Calculated properties

Formula & Space group & Case & Functional & Remark & Result & observed \\
\hline
CoAgAl$_3$ intermetallic & P3m1 & - & revPBE & - & DOS near E$_F$ (about ±0.2 eV) 0.266 states/eV per atom & - \\
2H delafossite copper indium oxide & - & - & DFT (PBEsol) & - & volume 13.5 Å³ per atom & CuInO2 (R-3m): volume = 13.60 Å³/atom (diffraction) \\
aluminum antimonide & - & [001], [110] shear strain component = +1.8% & DFT (PBEsol) & - & orientationally averaged effective hole mass (harmonic average) 0.181 m_0; Voigt–Reuss–Hill shear modulus 29.18 GPa; Young's modulus (Voigt–Reuss–Hill average) 74.11 GPa; strain energy 1.100 meV per atom; shearing stress (τ) 0.669 GPa & unstrained AlSb (F-43m): hole mass = 0.4 m_e (mean value); unstrained AlSb (zincblende, F-43m): shear modulus = 31.1 GPa (isotropic polycrystal average), Young's modulus = 79.4 GPa (isotropic polycrystal average) \\
hexagonal SnTi$_3$ & - & - & DFT (PBE) & - & DOS near E$_F$ (about ±0.2 eV) 1.029 states/eV per atom & - \\
cubic perovskite CsCdF3 & Pm-3m & - & DFT (PBE) & without LO-TO splitting & highest-frequency Γ mode without LO–TO splitting 334 cm⁻¹ & - \\
silver & - & at a pressure of 20 GPa & r2SCAN meta-GGA & - & DOS near E$_F$ (about ±0.2 eV) 0.234 states/eV per atom; average electron speed at the Fermi level 15.47 10⁵ m/s; direction-averaged Drude plasma frequency 9.893 eV; direction-averaged ρλ 7.860 10⁻¹⁶ Ω m² & Ag (Fm-3m) at ambient pressure: plasma energy = 9 eV \\
SrCd2Si2 & I4/mmm & - & WC & - & theoretical band gap 0.00 eV & - \\
AlB2-type TiB2 & P6/mmm & at 1.5 GPa & DFT (PBEsol) & - & basal-plane resistivity due to electron-phonon scattering at 300 K 5.881 uOhm cm; phonon-induced electrical resistivity in the c direction at 300 K 7.399 uOhm cm; λ 0.114; mean free path of electrons at 300 K 41.93 nm & TiB2 (P6/mmm) at ambient pressure: resistivity = 7 μΩ cm, resistivity = 6.5 μΩ cm (single crystal, along c, 293 K) \\
strontium aluminum silicide (SrAlSi) & P-6m2 & - & PET-MAD-S 1.6 (machine-learned potential) & - & volume 24.8 Å³ per atom & - \\
hexagonal Li3P & P63/mmc & +0.5% biaxial strain in the (11-20) plane & WC & - & theoretical smallest direct gap 2.080 eV & - \\
cubic BaCl2 & Fm-3m & - & DFT (PBE) & - & volume 33.7 Å³ per atom & volume = 32.95 Å³/atom (diffraction) \\
zinc-blende AlP & F-43m & - & GW (G₀W₀@PBE) & - & theoretical band gap 2.24 eV & band gap = 2.5 eV (0 K) \\
zinc-blende boron phosphide & F-43m & +1.5% (001) biaxial strain & DFT (PBEsol) & - & theoretical smallest direct gap 3.128 eV & BP (F-43m): smallest direct gap = 4.25 eV (film, photo- and electroreflectance) \\
NaNCSe & R3m & - & PET-OMAD-S (machine-learned potential) & without LO-TO splitting & highest-frequency Γ mode without LO–TO splitting 2033 cm⁻¹ & NaNCSe (Pnma): highest zone-centre phonon = 2101 cm⁻¹ (powder, Raman) \\
Ti$_2$CGe MAX phase & - & +1.5% uniaxial deformation along [0001] & DFT-LDA & - & strain energy 2.233 meV per atom; uniaxial stress (+ tensile, − compressive) 3.873 GPa & - \\
AlSrGeH & P3m1 & +1% (0001) biaxial strain & SevenNet-0 (machine-learned potential) & - & strain energy 1.009 meV per atom; mean biaxial stress (tension positive) 0.800 GPa & - \\
indium(I) iodide & P6$_3$/mmc & lattice parameters set to LaI values & DFT (PBE) & - & DOS near E$_F$ (about ±0.2 eV) 0.110 states/eV per atom & - \\
LiPdIn$_2$ intermetallic & Fm-3m & - & optB88-vdW & - & DOS near E$_F$ (about ±0.2 eV) 0.284 states/eV per atom; average electron speed at the Fermi level 10.91 10⁵ m/s & - \\
AlB2-type scandium diboride & - & - & DFT-LDA & - & C$_{13}$ 84.00 GPa; C$_{33}$ 401.3 GPa; C$_{44}$ 205.9 GPa; ν$_{VRH}$ 0.125; aggregate compressional wave velocity V$_P$ 11.34 km s⁻¹; polycrystalline transverse sound velocity 7.426 km s⁻¹ & - \\
hafnium vanadium nitride (Hf$_3$VN$_4$) & Pm-3m & - & DFT (PBEsol) & not the ground state & C$_{44}$ 130.3 GPa; max. atomic spin moment m$_s$ 1.324 μ_B; ν$_{VRH}$ 0.237; aggregate compressional wave velocity V$_P$ 6.417 km s⁻¹; polycrystalline transverse sound velocity 3.765 km s⁻¹; Debye temperature from elastic constants 560.5 K & - \\
antifluorite Li2S & Fm-3m & +1.5% shear strain between [110] and [001] & DFT (PBEsol) & - & aggregate compressional wave velocity V$_P$ 7.176 km s⁻¹; polycrystalline transverse sound velocity 4.463 km s⁻¹; Debye temperature from elastic constants 592.9 K & - \\
cubic antiperovskite K$_3$OI & - & - & r2SCAN meta-GGA & - & volume 29.7 Å³ per atom & volume = 29.49 Å³/atom (diffraction) \\
Zr2TiN & P63/mmc & on the lattice of Zr2InN & DFT-LDA & - & DOS near E$_F$ (about ±0.2 eV) 1.007 states/eV per atom & - \\
aluminum & - & -0.8% (111) biaxial strain & DFT (PBEsol) & - & basal-plane resistivity due to electron-phonon scattering at 300 K 2.303 uOhm cm; phonon-induced electrical resistivity in the c direction at 300 K 2.218 uOhm cm; λ 0.396; mean free path of electrons at 300 K 23.80 nm & unstrained Al (Fm-3m): electron–phonon coupling constant = 0.39 (by McMillan's formula, from superconducting Tc); unstrained Al (fcc, Fm-3m): resistivity = 2.65 μΩ cm (300 K), resistivity = 2.66 μΩ cm (300 K, eddy current conductivity) \\
lithium copper antimonide (Li$_2$CuSb) & F-43m & -1% uniaxial deformation along [111] & DFT (PBEsol) & - & lowest zone-centre optic mode frequency (negative when imaginary) 130.6 cm⁻¹; average lattice thermal conductivity at 300 K 4.562 W/(m·K); lattice thermal conductivity κ$_⊥$ (normal to c) at 300 K 4.377 W/(m·K); c-axis phonon thermal conductivity κ$_{ph}$ at T = 300 K 4.933 W/(m·K); isotopically pure lattice thermal conductivity κ$_{pure}$ at 300 K, averaged over x, y and z 4.600 W/(m·K) & - \\
TiW$_2$Al intermetallic & P4/mmm & - & DFT (PBEsol) & - & Debye temperature from elastic constants 359.0 K & - \\
B3 zinc oxide & - & +2.4% uniaxial deformation along [110] & r2SCAN meta-GGA & - & orientationally averaged effective hole mass (harmonic average) 0.485 m_0; strain energy 2.339 meV per atom; uniaxial stress (+ tensile, − compressive) 2.521 GPa & unstrained ZnO (wurtzite, P63mc): hole mass = 0.59 m_e \\
ε-dititanium nitride & P4$_2$/mnm & +3.6% (001) biaxial strain & r2SCAN meta-GGA & - & volume 13.0 Å³ per atom & unstrained Ti2N (P42/mnm): volume = 12.37 Å³/atom (diffraction) \\
sphalerite (zinc sulfide) & - & at a pressure of 5 GPa & DFT (PBEsol) & - & bulk modulus B 102 GPa & ZnS (zincblende, F-43m) at ambient pressure: bulk modulus = 77.6 GPa \\
rock-salt titanium carbide & - & +1.6% (001) biaxial strain & DFT (PBEsol) & - & basal-plane resistivity due to electron-phonon scattering at 300 K 14.28 uOhm cm; phonon-induced electrical resistivity in the c direction at 300 K 13.34 uOhm cm; λ 0.209; mean free path of electrons at 300 K 19.75 nm & unstrained TiC (Fm-3m): resistivity = 58.8 μΩ cm (298 K), resistivity = 70 μΩ cm (ceramic, 293 K) \\
B2 CuPd & Pm-3m & - & DFT (PBE) & - & volume 13.7 Å³ per atom & volume = 13.34 Å³/atom (diffraction) \\
platinum & - & -1.6% uniaxial deformation along [110] & DFT (PBE) & - & DOS near E$_F$ (about ±0.2 eV) 1.758 states/eV per atom; average electron speed at the Fermi level 4.367 10⁵ m/s; direction-averaged Drude plasma frequency 8.931 eV; direction-averaged ρλ 3.508 10⁻¹⁶ Ω m² & unstrained Pt (fcc, Fm-3m): plasma energy = 5.15 eV (optical) \\